Q: What does r2SCAN and r2SCAN+rVV10 give for boron oxyfluoride (BOF) (space group Cm)?
A: The static dielectric constant is 3.0.

Q: What does r2SCAN give for Zn(OH)2 (space group P212121)?
A: The static dielectric constant is 5.2.

Q: What does r2SCAN+U+rVV10 and HSE06 give for NH$_{4}$Co(HCO$_{2}$)Cl$_{2}$ (space group C2/c)?
A: The static dielectric constant is 5.7.

Q: What does r2SCAN and r2SCAN+rVV10 give for Ge2SeS3 (space group Cm)?
A: The static dielectric constant is 6.3.

Q: What does r2SCAN and r2SCAN+rVV10 give for AuBrF6 (space group P21)?
A: The static dielectric constant is 4.6.

In experiments on GaS (P63/mmc), the static permittivity is 8.63 (average over crystal directions).
Q: What does r2SCAN and r2SCAN+rVV10 give for GaS (space group P-6m2)?
A: The static dielectric constant is 8.1.

Task: estimate the r2SCAN+U and HSE06 result for Ag$_{2}$NiS$_{4}$V (space group P$\bar{4}$2m).
Answer: static dielectric constant 6.2

Task: estimate the r2SCAN and HSE06 result for Ba$_{3}$Cu$_{2}$O$_{10}$PtY$_{2}$ (space group C2/m).
Answer: static dielectric constant 14.9

Q: What does r2SCAN and HSE06 give for SrRuIrO6 (space group P312)?
A: The static dielectric constant is 15.4.

Task: estimate the r2SCAN result for AgBaErS$_{3}$ (space group C2/m).
Answer: static dielectric constant 16.4

Q: What does r2SCAN and r2SCAN+rVV10 give for O$_{2}$Sb$_{2}$Sr$_{2}$Te$_{3}$ (space group C2/m)?
A: The static dielectric constant is 79.0.

Q: What does r2SCAN and r2SCAN+rVV10 give for C$_{4}$H$_{12}$BKO$_{12}$Sr (space group P1)?
A: The static dielectric constant is 5.4.

Q: What does r2SCAN give for benitoite-type BaGe$_{3}$O$_{9}$Ti?
A: The static dielectric constant is 12.7.

Q: What does r2SCAN and r2SCAN+rVV10 give for CuC$_{4}$ONH$_{7}$Cl (space group C2/m)?
A: The static dielectric constant is 3.4.

Q: What does r2SCAN and r2SCAN+rVV10 give for Cs6K3AlSb4 (space group P63/mmc)?
A: The static dielectric constant is 10.6.

Q: What does r2SCAN give for strontium metaborate (SrB$_{2}$O$_{4}$) (space group Pbcn)?
A: The static dielectric constant is 6.3.